First-principles data

When KLiTa₂O₆ (space group #25) (uniaxial [010] strain of -0.8%) is calculated with PBE, the average volume per atom is 13 Å^3/atom.

We ran PET-OMat-S (machine-learned potential) on Fe₂Rh₃In (space group #164) (-0.5% isotropic strain within the (112̄0) plane) and found that its average volume per atom is 15 Å^3/atom.

Experiment gives VSe (P63/mmc) a volume of 16.59 Å³/atom (diffraction). When vanadium monoselenide (space group #194) is calculated with SevenNet-0 (machine-learned potential) (remark: not the ground state), the average volume per atom is 18 Å^3/atom.

We ran PBE on GaSc2N3 (space group P3m1) and found that its average volume per atom is 14 Å^3/atom.